First-principles data

Q: What does r2SCAN+rVV10 give for the neutral In_Ba defect in BaInCrF6 (P3m1, trigonal) (54-atom supercell)?
A: The calculated maximum bandgap in the neighbourhood of the Fermi energy is 2.596 eV and the calculated ε(lowest unoccupied) − ε(highest occupied) is 0.000 eV.

Q: What does r2SCAN give for Te substituting for Se (next to 2 Pt and 1 Zr) in HfZr2PtSe8 (P2/m) (1 in 16)?
A: The calculated maximum bandgap in the neighbourhood of the Fermi energy is 0.742 eV and the calculated ε(lowest unoccupied) − ε(highest occupied) is 0.742 eV.

Q: What does GAM give for the S_Te defect (next to 2 Cd and 2 Mg) in MgCd3Te4 (Amm2, orthorhombic) (substitution level 1/16)?
A: The calculated maximum bandgap in the neighbourhood of the Fermi energy is 1.086 eV and the calculated ε(lowest unoccupied) − ε(highest occupied) is 1.086 eV.

Task: estimate the r2SCAN result for CsAgPSe3 (P2_1/c, monoclinic).
Answer: calculated maximum bandgap in the neighbourhood of the Fermi energy 1.862 eV and calculated ε(lowest unoccupied) − ε(highest occupied) 1.862 eV
As measured, it has a band gap of 2.55 eV (powder, 295 K, diffuse reflectance).

Q: What does HSE06 give for the Si_C defect in tin(II) oxalate (C2/c, monoclinic) (substitution level 1/12)?
A: The calculated maximum bandgap in the neighbourhood of the Fermi energy is 3.143 eV and the calculated ε(lowest unoccupied) − ε(highest occupied) is 3.143 eV.

Q: What does DD-RSH-CAM give for the K_Cs defect in Cs2CdPb (Cmcm, orthorhombic) (12.5% K-doped) (remark: doubtful: differences from other cells or methods may come from unequal k-meshes, smearings or other settings)?
A: The calculated maximum bandgap in the neighbourhood of the Fermi energy is 0.610 eV and the calculated ε(lowest unoccupied) − ε(highest occupied) is 0.610 eV.

Q: What does r2SCAN+D3(BJ) give for the neutral v_Na defect in K2NaInBr4 (P2/m, monoclinic) (32-atom supercell)?
A: The calculated maximum bandgap in the neighbourhood of the Fermi energy is 3.041 eV and the calculated ε(lowest unoccupied) − ε(highest occupied) is 0.000 eV.

Task: estimate the DD-RSH-CAM result for a neutral Te-on-Se antisite (site 3 of 3) in Mg2Zn3Se3Te2 (Cm) (30-atom cell).
Answer: calculated maximum bandgap in the neighbourhood of the Fermi energy 2.844 eV and calculated ε(lowest unoccupied) − ε(highest occupied) 2.844 eV

Q: What does HSE12s give for a neutral H vacancy (6-fold site) in a sheet of LaH2Cl (72-atom cell)?
A: The calculated maximum bandgap in the neighbourhood of the Fermi energy is 1.789 eV, the calculated ε(lowest unoccupied) − ε(highest occupied) is 1.167 eV, the net magnetic moment of the simulation cell (spin only) is 1 μ_B and the largest local spin magnetic moment μ_spin is 0.051 μ_B.

Task: estimate the HSE06 result for the neutral S_Sn defect (next to 3 S and 3 Te) in TiSn3S4Te4 (Cm, monoclinic) (24-atom supercell).
Answer: calculated maximum bandgap in the neighbourhood of the Fermi energy 0.225 eV and calculated ε(lowest unoccupied) − ε(highest occupied) 0.225 eV

Task: estimate the r2SCAN+rVV10 result for the neutral v_Zn defect (5-fold site) in CuZn2WO6 (P1, triclinic) (30-atom supercell).
Answer: calculated maximum bandgap in the neighbourhood of the Fermi energy 1.154 eV and calculated ε(lowest unoccupied) − ε(highest occupied) 0.484 eV

Q: What does DD-PBE0 give for H6AlO4I (C2/c, monoclinic)?
A: The calculated maximum bandgap in the neighbourhood of the Fermi energy is 7.138 eV and the calculated ε(lowest unoccupied) − ε(highest occupied) is 7.138 eV.

Task: estimate the DD-RSH-CAM result for BaCu2GeS4 (P3_121, trigonal).
Answer: calculated maximum bandgap in the neighbourhood of the Fermi energy 3.033 eV and calculated ε(lowest unoccupied) − ε(highest occupied) 3.033 eV
Experimentally, BaCu2GeS4 (P3121) has a band gap of 2.47 eV (powder).

Task: estimate the DD-RSH-CAM result for chromium oxide trifluoride (P4_1, tetragonal).
Answer: calculated maximum bandgap in the neighbourhood of the Fermi energy 7.756 eV, calculated ε(lowest unoccupied) − ε(highest occupied) 7.756 eV and largest local spin magnetic moment μ_spin 1.492 μ_B

Task: estimate the evGW0@PBEsol result for the Y_In defect (site 1 of 2) in In2GaAl5N8 (Cm, monoclinic) (substitution level 1/4).
Answer: calculated maximum bandgap in the neighbourhood of the Fermi energy 3.381 eV and calculated ε(lowest unoccupied) − ε(highest occupied) 3.381 eV

Q: What does r2SCAN+rVV10 give for the Cd_Sc defect in strontium scandate (Fd-3m, cubic) (substitution level 1/8)?
A: The calculated maximum bandgap in the neighbourhood of the Fermi energy is 3.664 eV.

Task: estimate the HSEsol result for open-framework silicon (Si24).
Answer: calculated maximum bandgap in the neighbourhood of the Fermi energy 0.950 eV and calculated ε(lowest unoccupied) − ε(highest occupied) 0.950 eV
In experiments on Si (Cmcm), the band gap is 1.29 eV (powder, optical absorption edge).

Task: estimate the HSE06 result for the neutral v_O defect (next to 1 Cr and 2 Pd) in a sheet of CrPd2O6 (27-atom supercell).
Answer: calculated maximum bandgap in the neighbourhood of the Fermi energy 1.446 eV, calculated ε(lowest unoccupied) − ε(highest occupied) 1.446 eV, net magnetic moment of the simulation cell (spin only) 6 μ_B and largest local spin magnetic moment μ_spin 1.895 μ_B

Q: What does r2SCANh give for Cr substituting for Te (3-fold site) in beta-As2Te3 (R-3m) (1 in 21) (remark: doubtful: the moment doesn't fit the electron count, so bands are partly filled on this k-mesh)?
A: The calculated maximum bandgap in the neighbourhood of the Fermi energy is 0.258 eV, the calculated ε(lowest unoccupied) − ε(highest occupied) is 0.000 eV, the net magnetic moment of the simulation cell (spin only) is 3.75 μ_B and the largest local spin magnetic moment μ_spin is 3.580 μ_B.
Measurements on undoped As2Te3 (amorphous) find an optical gap of 0.83 eV (298 K, Tauc gap).

Task: estimate the optPBE-vdW result for the Li_Si defect (site 1 of 2) in coesite (silica) (substitution level 1/8).
Answer: calculated maximum bandgap in the neighbourhood of the Fermi energy 4.630 eV and calculated ε(lowest unoccupied) − ε(highest occupied) 0.233 eV
In the lab, undoped SiO2 (phase not stated) shows a band gap of 9.0 eV (indirect).

Task: estimate the HSE06 result for RbMgH2F (P4/mmm, tetragonal).
Answer: calculated maximum bandgap in the neighbourhood of the Fermi energy 3.815 eV and calculated ε(lowest unoccupied) − ε(highest occupied) 3.815 eV

Q: What does HSE06 give for the Ce_Ba defect in cubic perovskite barium stannate (substitution level 1/8) (remark: doubtful)?
A: The calculated maximum bandgap in the neighbourhood of the Fermi energy is 1.547 eV, the net magnetic moment of the simulation cell (spin only) is 1.75 μ_B and the largest local spin magnetic moment μ_spin is 0.979 μ_B.
When undoped BaSnO3 (perovskite, Pm-3m) is measured, the band gap is 3.1 eV.

Q: What does MS1 give for a neutral B interstitial in Al2BAs3 (Imm2) (30-atom cell)?
A: The calculated maximum bandgap in the neighbourhood of the Fermi energy is 0.895 eV and the calculated ε(lowest unoccupied) − ε(highest occupied) is 0.000 eV.

Q: What does HSEsol give for Li4NbFe3O12 (P2, monoclinic) (remark: not the ground state)?
A: The calculated maximum bandgap in the neighbourhood of the Fermi energy is 1.102 eV, the calculated ε(lowest unoccupied) − ε(highest occupied) is 1.102 eV and the largest local spin magnetic moment μ_spin is 2.691 μ_B.